According to Tersoff (force field), zinc oxide (I4cm, No. 108) (under biaxial strain of -3% in the (110) plane) (remark: doubtful: it relaxed to a cell whose proportions differ from the given one's by over 8%) has a volume of 13.8 Å³/atom. Experimentally, unstrained ZnO (P63mc) has a volume of 11.90 Å³/atom (298 K, diffraction).
At the TPSS level, CrAl5 intermetallic (P6322, No. 182) shows a volume of 14.5 Å³/atom.
According to DFT-LDA, LaYSeTe (R3m, No. 160) has a volume of 27.0 Å³/atom.
At the DFT-LDA level, gallium aluminum antimonide (GaAl2Sb3) (P3m1, No. 156) shows a volume of 28.2 Å³/atom.
At the PET-OMat-S (machine-learned potential) level, Ag2CuAl3 (Pm) shows a volume of 15.8 Å³/atom.
At the r2SCAN+D4 level, cesium lithium aluminum chloride (Cs2LiAlCl6) (Fm-3m, No. 225) (under 1 GPa pressure) shows a volume of 24.5 Å³/atom.
At the r2SCAN+SOC level, sodium rubidium thallium chloride (NaRb2TlCl6) (R-3, No. 148) shows a volume of 29.2 Å³/atom.
At the PET-MAD-S 1.6 (machine-learned potential) level, LaLu3N2Se2F2 (Cm, No. 8) (under biaxial strain of -0.5% in the (010) plane) shows a volume of 18.8 Å³/atom.